Calculated properties

Calculations on ZrTiRh2Sb2 [Pm] with r²SCAN yield an atomic volume of 20 Å3/atom.

In experiments on C3H4N4O2 (P21/c), the volume is 9.93 Å³/atom (100 K, diffraction). Calculations on C3H4N4O2 [P21/c] with r2SCAN+rVV10 yield an atomic volume of 9 Å3/atom.

Calculations on Sc5MgIr6 [Immm, no. 71] with r²SCAN yield an atomic volume of 16 Å3/atom.

Calculations on ZrPt2Cu [P4/mmm, no. 123] with r²SCAN yield an atomic volume of 16 Å3/atom.

Calculations on HfPdIn [P-62c] with r²SCAN yield an atomic volume of 19 Å3/atom.

Calculations on TiNiPtGa [I-4m2, no. 119] with r²SCAN yield an atomic volume of 14 Å3/atom.

With r2SCAN+rVV10, we obtain for ordered LaTe0.2S0.8 [Immm, no. 71] an atomic volume of 27 Å3/atom.

Calculations on Y2MnIr4Ge3 [P-4m2] with r²SCAN yield an atomic volume of 18 Å3/atom.

Experiment gives Hg(ClO3)(OH) (Pbcm) a volume of 13.60 Å³/atom (170 K, diffraction). Calculations on Hg(ClO3)(OH) [Pbcm] with r2SCAN+rVV10 yield an atomic volume of 13 Å3/atom.

With r2SCAN+rVV10, we obtain for K2Cu2SeS [Amm2, no. 38] an atomic volume of 28 Å3/atom.

With r²SCAN, we obtain for YNbRh2Bi2 [Pmn21, no. 31] an atomic volume of 22 Å3/atom.

Calculations on ScHf5N3 [C2/m, no. 12] with r²SCAN yield an atomic volume of 15 Å3/atom.

With r²SCAN, we obtain for Sr2Rh3IrSb4 [P-4m2] an atomic volume of 22 Å3/atom.

Calculations on SrSiF6 (strontium silicofluoride) [R-3, no. 148] with r²SCAN yield an atomic volume of 14 Å3/atom.

Calculations on SrCaHgAs2 [Cmc21, no. 36] with r2SCAN+rVV10 yield an atomic volume of 26 Å3/atom.

With r2SCAN+rVV10, we obtain for CeBi3S6 [P21/m, no. 11] an atomic volume of 26 Å3/atom.

With r2SCAN+rVV10, we obtain for Cs2CrS4 [Pnma, no. 62] an atomic volume of 31 Å3/atom.

With r²SCAN, we obtain for Sr2ScPd7P3 [I-4m2, no. 119] an atomic volume of 18 Å3/atom.

Experiment gives CaGaGe (P63/mmc) a volume of 22.31 Å³/atom (diffraction). With r²SCAN, we obtain for CaGaGe [Imm2, no. 44] an atomic volume of 22 Å3/atom.

With r²SCAN, we obtain for LaIn6Sn [Cmmm, no. 65] an atomic volume of 27 Å3/atom.

Calculations on CsTl3F6 [P21/c, no. 14] with r²SCAN yield an atomic volume of 22 Å3/atom.

With r2SCAN+U+rVV10, we obtain for CsMnInI4 [P21/m, no. 11] an atomic volume of 43 Å3/atom.

With r2SCAN+U, we obtain for CsZn2UCl8 [R-3, no. 148] an atomic volume of 29 Å3/atom.

Calculations on Sr2AmNbO6 [P21/c] with r²SCAN yield an atomic volume of 15 Å3/atom.

Calculations on KCoBr2F [P21/m, no. 11] with r2SCAN+U+rVV10 yield an atomic volume of 23 Å3/atom.

With r²SCAN, we obtain for Sc2Ti4Ge3N3 [C2/c] an atomic volume of 14 Å3/atom.

Calculations on PdAg2Bi [F-43m, no. 216] with r²SCAN yield an atomic volume of 19 Å3/atom.

With r²SCAN, we obtain for Mg14CoSb [P-6m2, no. 187] an atomic volume of 21 Å3/atom.

Calculations on TiRh2Pd [P4/mmm] with r²SCAN yield an atomic volume of 14 Å3/atom.

Calculations on Mg4RhGa [C2/c, no. 15] with r²SCAN yield an atomic volume of 20 Å3/atom.

When C8H8O2S2 (P-1) is measured, the volume is 10.90 Å³/atom (293 K, diffraction). Calculations on C8H8O2S2 [P-1, no. 2] with r2SCAN+rVV10 yield an atomic volume of 10 Å3/atom.

Calculations on Rb2CuI2Cl2 [Cmce, no. 64] with r2SCAN+U+rVV10 yield an atomic volume of 33 Å3/atom.